First-principles data

MnRe$_3$Ga$_4$Si$_4$ (I4mm, tetragonal), [110] axis strained uniaxially by +3% by PET-MAD-S 1.6 (machine-learned potential) → volume 14 A^3/atom
LaSi2TaO8 (I-4) by PET-OMAD-S (machine-learned potential) → volume 11 A^3/atom
AlB2-type YB$_2$ by r2SCAN → bulk resistivity at room temperature 14 uOhm cm [experiment: resistivity = 39 μΩ cm (300 K)]
NaLi2AcP2 (P-3m1) by SCAN+rVV10 (remark: doubtful: the cell isn't fully relaxed) → formation energy from the elements -1.1 eV/atom
AlSiO$_3$ (P-31m, trigonal) by AM05 → harmonic average of the effective mass of holes over crystal directions 0.828 m_0
In$_5$N$_2$P$_2$As (R3m, rhombohedral), biaxially strained by +1.6% in the (0001) plane by HSE06 → volume 22 A^3/atom
SiSnO4 (P21/c) by HSE06+BSE → real part of the complex refractive index at 589 nm with excitonic effects 1.949
SrAu$_2$O$_2$ (I4$_1$/amd, tetragonal) by HSE06 → formation energy from the elements -1.1 eV/atom
Ca$_2$CoO$_3$ (Immm, orthorhombic) by HSE06 → calculated bandgap energy 2.5 eV
PbSn (Pmna, orthorhombic) by vdW-DF-cx → volume 38 A^3/atom
MgMn$_2$Au$_2$Sn (Imm2, orthorhombic) by SevenNet-0 (machine-learned potential) (remark: not the ground state) → highest Γ-point phonon frequency of the simulation cell 266.9 cm-1
CdHg$_2$ZnS$_4$ (Cm, monoclinic) by HSE06 → harmonic average of the effective mass of holes over crystal directions 0.303 m_0
LiCuGa$_2$S$_4$ (I-42m, tetragonal) by HSE06 → formation energy from the elements -0.9 eV/atom
CuBiSe2 (R3m) by r2SCAN (remark: without LO-TO splitting) → maximum zone-center phonon frequency (no LO-TO splitting) 201 cm-1
IrPdO$_4$ (Cmmm, orthorhombic), biaxially strained by +0.75% in the (001) plane by M06-SX → calculated bandgap energy 0.0 eV
TiSTe (P-3m1, trigonal), -4.5% (0001) biaxial strain, out-of-plane dimension fixed by HSEsol → calculated bandgap energy 0.0 eV
TaAlCu$_4$ (F-43m, cubic) by HSE06 → Poisson's ratio (Hill) 0.363, longitudinal sound velocity v$_l$ (polycrystalline) 4.761 km/s, polycrystalline transverse sound velocity 2.207 km/s, θ$_D$ from the mean sound velocity 311.8 K
ordered Mg$_{0.75}$Zn$_{0.25}$O (Pmmm, orthorhombic), biaxially strained by -1.2% in the (001) plane by HSE06 → calculated bandgap energy 5.0 eV
Co3InN (Pm-3m) by PET-OMat-S (machine-learned potential) → formation energy from the elements -0.1 eV/atom
La$_5$YAu$_4$Zn$_2$ (I4mm, tetragonal) by r2SCAN → volume 26 A^3/atom
SiSSe (C2/m, monoclinic), biaxially strained by -1.5% in the (001) plane by rVV10 → E$_{strained}$ − E$_{unstrained}$ 2.710 meV/atom, mean in-plane stress σ$_∥$ (positive = tensile) -1.138 GPa
TiAg (Pmma, orthorhombic), +2.4% (010) biaxial strain, out-of-plane dimension fixed by EAM (force field) → frequency of the lowest Γ-point optical mode (negative values denote imaginary frequencies) 53.77 cm-1
MgGeN$_2$ (R-3m, rhombohedral) by SOGGA (remark: doubtful: the gap is so narrow that the bands may be inverted) → harmonic average of the effective mass of holes over crystal directions 0.968 m_0
RbC (P-62m, hexagonal) by DSH → calculated minimum direct energy gap 6.855 eV